crystal, symmetry, system, theory, volume per atom [Å³ per atom], expt.
W2Si3C5, Imm2, -1.5% uniaxial strain along [010], MACE-MPA-0 (machine-learned potential), 11, -
orthorhombic Sr₂TaNO₃, Immm, (001) plane strained biaxially by -1.5%, r2SCAN meta-GGA, 14, -
triclinic C₂₀H₁₄F₄O₄, P1̄, 2 GPa, r²SCAN+D3(BJ), 9, "C20H14F4O4 (P-1) at ambient pressure: volume 10.13 Å³/atom (203 K, diffraction)"
TiPt2S3Se3, P3m1, +1.6% biaxial strain in the (0001) plane, rev-vdW-DF2, 20, -